Calculated properties

At the DFT (r2SCAN) level, Ti₄Pt₃NiGe₄ in Amm2, No. 38 shows a unit cell dimension a of 4.145 Å, a unit cell dimension b of 8.297 Å and a c of 11.78 Å. According to DFT (r2SCAN), a C dopant on a N site (site 1 of 2) in Mn₂N in P3̄1m, No. 162 (1 out of 9) has a unit cell dimension a of 4.873 Å, a c of 4.376 Å, a mean dopant-site bond length (CN = 6) of 1.973 Å and a lattice volume change on a per-atom basis of 0.531 %. According to DFT (r2SCAN), an In dopant on a Zn site in stannite-type Cu₂ZnSiS₄ (1 out of 4) has a unit cell dimension a of 5.330 Å, a c of 10.36 Å, a mean dopant-site bond length (CN = 4) of 2.598 Å and a lattice volume change on a per-atom basis of 2.768 %. According to DFT (r2SCAN), a Lu dopant on an In site in rock-salt InTe (1 out of 16) has a unit cell dimension a of 6.251 Å, a mean dopant-site bond length (CN = 6) of 3.036 Å and a lattice volume change on a per-atom basis of 1.087 %. At the DFT (r2SCAN) level, an In dopant on a Ge site (site 4 of 4) in Sn₅Ge₇ in P4̄m2, No. 115 (1 out of 14) shows a unit cell dimension a of 4.277 Å, a c of 18.54 Å, a mean dopant-site bond length (CN = 4) of 2.761 Å and a lattice volume change on a per-atom basis of 1.614 %. According to DFT (r2SCAN), CaIr₄Si₂ in P4₂/mnm, No. 136 has a unit cell dimension a of 7.581 Å and a c of 3.824 Å. At the DFT (r2SCAN) level, ScCu₈Sn₃ in P3m1, No. 156 shows a unit cell dimension a of 4.994 Å and a c of 8.312 Å. At the DFT (r2SCAN) level, ZnAs₂ in P4₃2₁2, No. 96 shows a unit cell dimension a of 5.379 Å and a c of 19.34 Å. At the DFT (r2SCAN) level, SrPdBi₂O₆ in R3, No. 146 shows a unit cell dimension a of 5.917 Å and a c of 14.81 Å. At the DFT (r2SCAN) level, Cu₂HgSnSe₂Te₂ in C2, No. 5 shows a unit cell dimension a of 13.32 Å, a unit cell dimension b of 6.064 Å, a c of 6.054 Å and a conventional unit cell angle β of 116.4 degrees. According to DFT (r2SCAN), HfZrTi₃N₅ in R3m, No. 160 has a unit cell dimension a of 3.092 Å and a c of 37.83 Å. At the DFT (r2SCAN) level, Bi substituting for Fe in B2 CoFe in Pm-3m (1 in 16) shows a unit cell dimension a of 2.871 Å, a mean dopant-site bond length (CN = 8) of 2.594 Å and a lattice volume change on a per-atom basis of 3.490 %. At the DFT (r2SCAN) level, a Nb dopant on a Ti site in Ti₂VMo₂ in R3̄m, No. 166 (1 out of 14) shows a unit cell dimension a of 4.423 Å, a c of 13.66 Å, a mean dopant-site bond length (CN = 14) of 2.910 Å and a lattice volume change on a per-atom basis of 0.209 %. According to DFT (r2SCAN), Se substituting for As (4-fold site) in CdAs4 in P21/c (1 in 24) has a unit cell dimension a of 5.516 Å, a unit cell dimension b of 5.546 Å, a c of 8.151 Å, a mean dopant-site bond length (CN = 4) of 2.733 Å and a lattice volume change on a per-atom basis of 0.463 %. At the DFT (r2SCAN) level, a Se dopant on an O site (site 2 of 3) in CsLi₂H₃O₃ in P2₁/m, No. 11 (1 out of 12) (remark: doubtful) shows a unit cell dimension a of 6.464 Å. At the DFT (r2SCAN) level, Au₆CuInSn₈ in P3̄m1, No. 164 shows a unit cell dimension a of 4.269 Å and a c of 23.86 Å. According to DFT (r2SCAN), WTiV2O8 in Cmmm has a unit cell dimension a of 6.495 Å, a unit cell dimension b of 6.594 Å and a c of 5.873 Å. According to DFT (r2SCAN), a Ca dopant on a Mg site in MgPt₃O₆ in Cmmm, No. 65 (1 out of 6) has a unit cell dimension a of 7.121 Å, a unit cell dimension b of 9.951 Å, a c of 3.195 Å, a mean dopant-site bond length (CN = 8) of 2.382 Å and a lattice volume change on a per-atom basis of 1.036 %. At the DFT (r2SCAN) level, PtPb₂ in I4/mcm, No. 140 shows a unit cell dimension a of 7.020 Å and a c of 5.807 Å. According to DFT (r2SCAN), ZrMoSi in Pnma, No. 62 has a unit cell dimension a of 6.986 Å, a unit cell dimension b of 3.523 Å, a c of 8.220 Å, a theoretical density of 7.068 g cm⁻³, a mean nearest-neighbor separation of 2.599 Å and a shortest interatomic distance of 2.523 Å. At the DFT-PBEsol level, a K dopant on a Ca site in Na₃LiCa₂N₂I₂ in Fmmm, No. 69 (1 out of 6) shows a unit cell dimension a of 8.987 Å, a unit cell dimension b of 9.564 Å, a c of 9.895 Å, a mean dopant-site bond length (CN = 2) of 2.602 Å and a lattice volume change on a per-atom basis of 1.274 %. According to DFT (r2SCAN), Sn substituting for Al in ScAl2N3 in I-4m2 (1 in 10) has a unit cell dimension a of 3.228 Å, a c of 13.80 Å, a mean dopant-site bond length (CN = 4) of 2.081 Å and a lattice volume change on a per-atom basis of 2.511 %. At the DFT-PBEsol level, a Li dopant on a Ti site in Ti₂C in I4₁/amd, No. 141 (1 out of 16) shows a unit cell dimension a of 6.046 Å, a c of 8.530 Å, a mean dopant-site bond length (CN = 3) of 2.137 Å and a lattice volume change on a per-atom basis of -0.212 %. According to DFT (r2SCAN), Ba₄Zn₃ in R3̄m, No. 166 has a unit cell dimension a of 5.783 Å and a c of 28.22 Å. According to DFT (r2SCAN), a Si dopant on a C site in KAgCO₃ in Ibca, No. 73 (1 out of 4) has a unit cell dimension a of 5.721 Å, a unit cell dimension b of 5.897 Å, a c of 21.05 Å, a mean dopant-site bond length (CN = 3) of 1.569 Å and a lattice volume change on a per-atom basis of 2.814 %. According to DFT (r2SCAN), a Ta dopant on a Mg site in double perovskite MgLa₂GeO₆ (1 out of 4) has a unit cell dimension a of 5.585 Å, a c of 13.28 Å, a mean dopant-site bond length (CN = 6) of 2.148 Å and a lattice volume change on a per-atom basis of 1.952 %. At the DFT (r2SCAN) level, a Ba dopant on a Sr site (12-fold site) in Sr₃Pt₄Ge₂ in C2/m, No. 12 (1 out of 9) shows a unit cell dimension a of 11.55 Å, a unit cell dimension b of 4.330 Å, a c of 9.131 Å, a mean dopant-site bond length (CN = 12) of 3.451 Å and a lattice volume change on a per-atom basis of 1.199 %. According to DFT-PBEsol, UScS₃ in Cmcm, No. 63 has a unit cell dimension a of 3.650 Å, a unit cell dimension b of 11.99 Å and a c of 8.968 Å. In the lab, it shows a = 3.75, b = 12.11, c = 9.18 Å (single crystal, 100 K, single-crystal X-ray diffraction, on the paper's own axes). According to DFT-PBEsol, a Hg dopant on a Tl site (9-fold site) in GdTl₉Te₆ in I4/m, No. 87 (1 out of 18) has a unit cell dimension a of 8.731 Å, a c of 13.04 Å, a mean dopant-site bond length (CN = 9) of 3.417 Å and a lattice volume change on a per-atom basis of -1.070 %. At the DFT (r2SCAN) level, Ca₃InO in P6₃/mmc, No. 194 shows a unit cell dimension a of 6.895 Å, a c of 5.801 Å, a theoretical density of 3.491 g cm⁻³, a mean nearest-neighbor separation of 2.592 Å and a shortest interatomic distance of 2.378 Å. At the DFT (r2SCAN) level, GeC in P2/m, No. 10 shows a unit cell dimension a of 3.999 Å, a unit cell dimension b of 3.273 Å, a c of 5.336 Å, a theoretical density of 4.339 g cm⁻³, a mean nearest-neighbor separation of 1.657 Å and an average distance from Ge to its 2 nearest neighbors of 1.964 Å. At the r2SCAN+rVV10 level, WCl3Br in Immm shows a unit cell dimension a of 6.599 Å, a unit cell dimension b of 7.995 Å, a c of 9.205 Å, a theoretical density of 5.061 g cm⁻³, a mean nearest-neighbor separation of 2.380 Å and an average distance from W to its 7 nearest neighbors of 2.463 Å.